PBE predicts that HfTiCN (space group P4/mmm) has a calculated E$_{gap}$ of 0.00 eV.
HSE06@PBE predicts that layered LiRhO2 (space group R-3m) (-3% biaxial strain in the (0001) plane, other dimensions held) has a calculated minimum direct band gap of 3.405 eV.
CHGNet 0.3.0 (machine-learned potential) gives GaAlN$_2$ (space group R3m) a lowest zone-center optical phonon frequency (negative if imaginary) of 146.8 1/cm.
PET-OMAD-S (machine-learned potential) predicts that rhombohedral LaAlO$_3$ (at 1.5 GPa) has a volume of 10.9 Å³ per atom. In experiments on LaAlO3 (R-3c) at ambient pressure, the volume is 10.85 Å³/atom (diffraction).
AM05 gives zincblende ZnS (space group F-43m) (at 9 GPa) a hole eff. mass (directional harmonic avg.) of 0.370 m_e. Experimentally, ZnS (zincblende, F-43m) at ambient pressure has a hole mass of 0.59 m_e (300 K).
PET-OMAD-S (machine-learned potential) gives SnSi$_3$ (space group R3m) a volume of 23.3 Å³ per atom.
PBEsol predicts that AuCu I (at 12 GPa) has a volume change of -5.799 %.
rev-vdW-DF2 gives BN (space group Fmm2) (+3% biaxial strain in the (010) plane) a volume of 9.5 Å³ per atom. In experiments on unstrained BN (F-43m), the volume is 5.91 Å³/atom (diffraction).
PET-OMat-S (machine-learned potential) predicts that 3R-InCuO$_2$ has a volume of 14.2 Å³ per atom. Measurements on it find a volume of 13.60 Å³/atom (diffraction).
PBEsol predicts that HfNbC$_2$ (space group P4/nmm) (2 + 2 superlattice) has a compression modulus of 282 GPa.
HSE06 predicts that NaYSe2 (space group R-3m) has a calculated E$_{gap}$ of 2.71 eV.
PBEsol predicts that cubic AlP (at 3 GPa) has a mean phonon thermal conductivity κ$_{ph}$ at a temperature of 300 K of 89.84 W/(m·K) and an isotropic average of the lattice thermal conductivity tensor at 300 K in the absence of isotopic disorder of 89.84 W/(m·K). Experimentally, AlP (zincblende, F-43m) at ambient pressure has a thermal conductivity of 90 W/(m K) (298 K).
LDA predicts that cuprite Cu$_2$O (+1% biaxial strain in the (001) plane) has a calculated E$_{gap}$ of 0.53 eV. As measured, unstrained Cu2O (Pn-3m) has a band gap of 2.1 eV (direct).
PBEsol predicts that L12 MgAg$_3$ (-0.8% biaxial strain in the (001) plane) has a density of 8.548 g/cc, a mean nearest-neighbour distance of 2.861 Å, a shortest Ag–X distance (X in the first shell) of 2.861 Å, a longest center-to-vertex distance in the Ag coordination polyhedron of 2.890 Å and a (001) out-of-plane strain of 1.232 %.
PBEsol predicts that Hf$_2$Pd (space group I4/mmm) (+1% biaxial strain in the (001) plane, other dimensions held) (remark: without LO-TO splitting) has a highest Γ-point phonon frequency of 169 1/cm.
r2SCAN gives SrGaSnH (space group P3m1) (+3% uniaxial strain along [0001]) a strain energy of 3.072 meV per atom and a σ$_{uniaxial}$ (tensile > 0) of 1.549 GPa.